PBEsol predicts that TaNbN2 (Cm) has an a of 10.62 Å, a b of 2.887 Å and a c of 5.776 Å.

r2SCAN gives the point defect Al$_{Si}$ (6-fold site) in trigonal ReNbSi (P31m) (1/9 substitution) an a of 6.832 Å, a c of 3.325 Å, a doped-site bond distance d$_{avg}$, averaged over the 6 nearest neighbours of 2.469 Å and a change in cell volume per atom of 0.599 %.

PBEsol gives the point defect Mn$_{Ti}$ in monoclinic VTiSi$_4$ (C2) (1/6 substitution) an a of 3.427 Å, a b of 13.04 Å, a c of 3.543 Å, a doped-site bond distance d$_{avg}$, averaged over the 10 nearest neighbours of 2.560 Å and a change in cell volume per atom of -0.802 %.

PBE gives Al substituting for Ge (site 5 of 5) in Ge5Si7 (P1) (1 in 10) an a of 3.952 Å, a b of 6.840 Å, a c of 10.52 Å, a doped-site bond distance d$_{avg}$, averaged over the 4 nearest neighbours of 2.446 Å and a change in cell volume per atom of 0.591 %.

PBEsol gives the point defect Bi$_{Se}$ in orthorhombic ZnCdSeTe (Pmm2) (12.5% Bi substitution) an a of 4.270 Å, a b of 4.321 Å, a c of 6.124 Å, a doped-site bond distance d$_{avg}$, averaged over the 4 nearest neighbours of 2.725 Å and a change in cell volume per atom of 1.583 %.

PBE+D3(BJ) gives the point defect As$_{S}$ (site 3 of 3) in trigonal Mo$_2$S$_3$Se (P3m1) (1/12 substitution) an a of 3.197 Å, a c of 12.03 Å, a doped-site bond distance d$_{avg}$, averaged over the 3 nearest neighbours of 2.529 Å and a change in cell volume per atom of -0.429 %.

r2SCAN predicts that MgCdTe2 (P3m1) has an a of 4.604 Å, a c of 7.519 Å, a density ρ of 4.715 g cm⁻³, an average distance from each atom to its closest neighbor of 2.810 Å and a shortest nearest-neighbor distance of 2.800 Å.

r2SCAN gives Se substituting for S (next to 5 Zr) in HfZr3Si4S4 (I4mm) (1 in 8) an a of 5.030 Å, a c of 16.28 Å, a doped-site bond distance d$_{avg}$, averaged over the 5 nearest neighbours of 2.751 Å and a change in cell volume per atom of 1.161 %.

PBEsol predicts that orthorhombic Zn$_5$Mg$_3$Te$_8$ (Pmm2) has an a of 4.371 Å, a b of 17.53 Å and a c of 6.239 Å.

PBEsol gives trigonal AlLiO$_2$ (P3m1) an a of 3.047 Å and a c of 4.951 Å.

PBEsol predicts that the point defect Sc$_{Y}$ (18-fold site) in hexagonal Ni$_4$YB (P6/mmm) (25% Sc substitution) has an a of 4.882 Å, a c of 6.864 Å, a doped-site bond distance d$_{avg}$, averaged over the 18 nearest neighbours of 2.818 Å and a change in cell volume per atom of -1.408 %.

LDA predicts that the point defect Sc$_{Al}$ (site 4 of 4) in trigonal Al$_2$GaN$_3$ (P3m1) (25% Sc substitution) has an a of 3.165 Å, a c of 15.37 Å, a doped-site bond distance d$_{avg}$, averaged over the 4 nearest neighbours of 2.018 Å and a change in cell volume per atom of 5.421 %.

Experiment gives Nb4GaSe8 (F-43m) a = 10.44 Å (powder, 300 K, X-ray diffraction). PBEsol gives lacunar spinel Nb$_4$GaSe$_8$ an a of 10.36 Å.

When Pd2Ge (P-62m) is measured, a = 6.673, c = 3.386 Å (Fe2P type) and the density is 10.69 g/cm³ (Fe2P type, X-ray density). LDA gives hexagonal Pd$_2$Ge an a of 6.630 Å, a c of 3.407 Å, a density ρ of 10.97 g cm⁻³, an average distance from each atom to its closest neighbor of 2.498 Å and a mean bond length at the Pd site for 4-fold coordination of 2.552 Å.

As measured, NiS2 (Pa-3) has a = 5.687 Å. PBEsol gives pyrite-type NiS2 (Pa-3) an a of 5.520 Å.

r²SCAN+D3(BJ) gives the point defect I$_{S}$ (site 4 of 5) in trigonal Sn$_2$TaS$_5$Se (P3m1) (1/20 substitution) an a of 3.620 Å, a c of 18.14 Å, a doped-site bond distance d$_{avg}$, averaged over the 3 nearest neighbours of 2.950 Å and a change in cell volume per atom of 3.154 %.

PBEsol gives trigonal AlIn$_3$P$_4$ (P3m1) an a of 4.074 Å, a c of 13.40 Å, a density ρ of 4.269 g cm⁻³, an average distance from each atom to its closest neighbor of 2.473 Å and a shortest nearest-neighbor distance of 2.371 Å.

r2SCAN predicts that the point defect Hf$_{Ge}$ (site 2 of 2) in orthorhombic ZrGe$_3$O$_8$ (Immm) (1/6 substitution) has an a of 6.078 Å, a b of 6.436 Å, a c of 6.543 Å, a doped-site bond distance d$_{avg}$, averaged over the 6 nearest neighbours of 2.047 Å and a change in cell volume per atom of 3.649 %.

PBE+D3(BJ) gives orthorhombic VAsO$_5$ (Pmn2$_1$) an a of 3.596 Å, a b of 4.674 Å, a c of 10.94 Å, a density ρ of 3.716 g cm⁻³, an average distance from each atom to its closest neighbor of 1.715 Å and an average spacing between neighboring layers of 4.674 Å.

PBE gives hexagonal Ru$_6$LaDyB$_4$ (P6/mmm) an a of 5.554 Å, a c of 6.049 Å, a density ρ of 9.773 g cm⁻³, an average distance from each atom to its closest neighbor of 2.335 Å and a mean bond length at the B site for 6-fold coordination of 2.204 Å.

PBEsol gives tetragonal SnAuCu (I4/mmm) an a of 4.083 Å, a c of 12.82 Å, a density ρ of 11.79 g cm⁻³, an average distance from each atom to its closest neighbor of 2.676 Å and a shortest nearest-neighbor distance of 2.647 Å.

r2SCAN gives the point defect Cd$_{Ga}$ (site 1 of 2) in monoclinic Al$_3$GaN$_4$ (Cm) (1/4 substitution) an a of 10.17 Å, a b of 6.272 Å, a c of 7.454 Å, a doped-site bond distance d$_{avg}$, averaged over the 4 nearest neighbours of 2.180 Å and a change in cell volume per atom of 2.433 %.

PBE+D3(BJ) gives the point defect C$_{N}$ in SmSI-type HfNCl (1 in every 8, with +1.6% equibiaxial strain parallel to (0001) in the ordered crystal's frame) an a of 3.631 Å, a c of 27.44 Å, a doped-site bond distance d$_{avg}$, averaged over the 4 nearest neighbours of 2.185 Å and a change in cell volume per atom of 0.350 %.

r2SCAN predicts that Pt4SiGe3 (Pm) has an a of 5.746 Å, a b of 3.675 Å, a c of 6.103 Å and a conventional unit-cell parameter β of 90.16 degrees.